DFT results

Task: estimate the WC result for Sr5SSe4 (space group I4/mmm).
Answer: calculated minimum direct energy gap 2.188 eV

Task: estimate the GLLB-SC result for trigonal Ca₂TeCl₂ (space group P3̄m1) (cell parameters taken from Sr₂TeCl₂).
Answer: calculated minimum direct energy gap 5.378 eV

Q: What does r²SCAN give for half-Heusler TaIrSn?
A: The calculated minimum direct energy gap is 1.873 eV.
In experiments on it, the smallest direct gap is 2.4 eV (powder, diffuse reflectance).

Q: What does CAM-B3LYP+SOC give for rhombohedral potassium hexafluorotantalate (space group R3̄m) (cell parameters taken from TlTaF₆)?
A: The calculated minimum direct energy gap is 11.81 eV.